First-principles data

cubic fluorite tin dioxide by revPBE (remark: doubtful) -> DOS within ~0.2 eV of E_F 0.013 states/eV per atom
niobium phosphide (I41md) by PET-OMAD-S (machine-learned potential) -> second-order elastic constant C44 91.18 GPa, Voigt-Reuss-Hill Poisson ratio ν_VRH 0.276, v_L (polycrystal) 6.753 km/s, transverse wave speed c_T in a polycrystalline solid 3.757 km/s, elastic-constant Debye temperature T_D 498.9 K [experiment: C44 = 109 GPa (tetragonal non-centrosymmetric, single crystal, 77 K, ultrasound pulse-echo)]
GeHfO6Si (P1) by PBE0@PBE -> calculated smallest valence-to-conduction band gap at the same k-point 7.193 eV
Al2PSb (P-4m2), uniaxial [100] strain of +2.4%, laterally clamped by GW (G0W0 from PBE) -> calculated VBM–CBM gap 1.1 eV
NbO8Si2Y (I-4m2) by DFT (PBE) -> mean atomic volume 11 Å³ per atom
CaHf2O6Sr (P4/mmm) by GW (G0W0 from PBE) -> calculated smallest valence-to-conduction band gap at the same k-point 5.782 eV
EuGd2Se4 (I-42d) by PBE+U -> largest local spin magnetic moment μ_spin 6.870 μB
Al3N4Sc (P-43m), +0.8% uniaxial strain parallel to [110] by DFT (PBE) -> strain energy 0.488 meV/atom, uniaxial tensile stress (negative in compression) 1.727 GPa
orthorhombic tridymite (silica) (C2221) by DFT (PBEsol) -> ΔE_f -2.9 eV per atom [experiment: SiO2 (phase not stated): formation enthalpy = -911 kJ/mol (298 K, crystalline)]
AsIn3P2 (Imm2) by DFT (PBE) -> compression modulus 53 GPa
Ge2PdPt3Si2 (Pm) by SevenNet-0 (machine-learned potential) (remark: without LO-TO splitting) -> highest-frequency Γ mode without LO–TO splitting 351 cm^-1
CuPt-ordered InGaP2 (R3m), +0.5% uniaxial strain along [0001] by PW91 -> mean atomic volume 24 Å³ per atom